Ba2V2Te2O11 (P21/m) | r²SCANh | theoretical least direct gap: 4.41 eV
inverse spinel CoFe2O4 (Imma) | GGA-PBE | formation energy: -1.16 eV per atom; vs observed: CoFe2O4 (Fd-3m): formation enthalpy -1089 kJ/mol (298 K)
K3SbS4 (Cmc21) | revPBE+D3 | highest phonon at Γ with LO-TO splitting: 375 cm⁻¹
SmScO3 (Pnma) | vdW-DF3-opt2 | bulk modulus: 173 GPa
CaC2-type LuC2 | GGA-PBE | formation energy: -0.15 eV per atom; vs observed: formation enthalpy -117 kJ/mol (298 K)
Ba4Ge3S9Cl2 (P63), on the r2SCAN+rVV10 structure | G0W0@HSE06 | theoretical least direct gap: 4.76 eV; vs observed: band gap 2.91 eV (hexagonal)
AlB2-type VB2 (P6/mmm) | SCAN | magnetic moment: 0.00 μB per atom
Ge | r2SCAN meta-GGA | elastic constant C66: 67.6 GPa
C15 LaAl2 | RPBE | formation energy: -0.49 eV per atom; vs observed: formation enthalpy -150.7 kJ/mol
Na2CdGe2S6 (Cc) | revTPSS | volume: 24.7 Å³ per atom; vs observed: volume 23.99 Å³/atom (296 K, diffraction)
MgAl2O4 spinel (Fd-3m) | PBE0 | electronic permittivity: 2.86; vs observed: electronic permittivity 2.96 (square of refractive index)
Th3P4-type La3Te4 | GGA-PBE | lattice constant a: 9.690 Å; vs observed: a = 9.626 Å (cubic Th3P4 type, 300 K, powder XRD Rietveld)
Ag8SiS6 (Pna21) | optB86b-vdW (remark: it relaxed far from the starting structure) | formation energy: -0.21 eV per atom
rock salt VO | PBE+U | lattice constant a: 4.368 Å; vs observed: a = 4.09 Å (rock-salt)
CsH2PO4 (P21/m) | PBE0, Reuss's bound, as under hydrostatic pressure | bulk modulus: 20 GPa
SmCrO3 (Pnma) | DFT-LDA (remark: 4f moments left out) | spin moment of Cr: 2.08 μB
orthorhombic Sb2S3 | vdW-DF3-opt2 | bulk modulus: 32 GPa; vs observed: bulk modulus 27.2 GPa (300 K, synchrotron powder XRD)
LiF | r²SCAN+rVV10 | highest phonon at Γ with LO-TO splitting: 667 cm⁻¹ | LO phonon at Γ: 667 cm⁻¹; vs observed: zone-centre LO phonon 665 cm⁻¹ (infrared optical spectra)
BeI2 (I41/acd) | MACE-MPA-0 (a learned potential that was trained on PBE), at its own relaxed structure and not DFT's | volume: 40.2 Å³ per atom; vs observed: volume 33.01 Å³/atom (diffraction)
Na2In2SiS6 (Cc) | revTPSS | theoretical least direct gap: 2.63 eV; vs observed: band gap 3.27 eV (monoclinic)
NaCeP2Se6 (P21/c) | BEEF-vdW | volume: 26.9 Å³ per atom; vs observed: volume 25.52 Å³/atom (293 K, diffraction)
AlSb | HSEsol | bulk modulus: 59 GPa; vs observed: bulk modulus 58.2 GPa
Pb3BiV3O12 (Cc) | r²SCAN+D3 | volume: 16.2 Å³ per atom
V2C (Pbcn) | rev-vdW-DF2 | longitudinal speed of sound: 8.41 km/s | transverse speed of sound: 4.56 km/s | Debye temperature: 684 K; vs observed: V2C (phase not stated): Debye temperature 490 K (calorimetric, low-temperature specific heat)
rock salt KH | r2SCAN meta-GGA | volume: 22.7 Å³ per atom; vs observed: volume 23.15 Å³/atom (diffraction)
γ-Ni2SiO4 | optB88-vdW | bulk modulus: 207 GPa; vs observed: bulk modulus 227 GPa (spinel, K' fixed at 4)
MnPSe3 (R-3) | HSE06 hybrid DFT | formation energy: -0.57 eV per atom
NbI5 (P-1) | PBE+D3 | volume: 37.2 Å³ per atom; vs observed: volume 37.95 Å³/atom (diffraction)
Mo5Ge3 (P63/mcm) | GGA-PBE | magnetic moment: 0.00 μB per atom
GdPt (Pnma) | vdW-DF-cx | volume: 22.0 Å³ per atom; vs observed: volume 22.25 Å³/atom (diffraction)
PbBi2S4 (Pnma) | revPBE+D3 | lattice constant a: 11.592 Å | lattice constant b: 4.050 Å | lattice constant c: 14.386 Å; vs observed: a = 11.79, b = 4.1, c = 14.59 Å (diffraction, on the paper's own axes)
La2ZrS5 (Pnma) | optB88-vdW | lattice constant a: 11.521 Å | lattice constant b: 8.248 Å | lattice constant c: 7.423 Å; vs observed: a = 11.478, b = 8.201, c = 7.38 Å (100 K, diffraction, on the paper's own axes)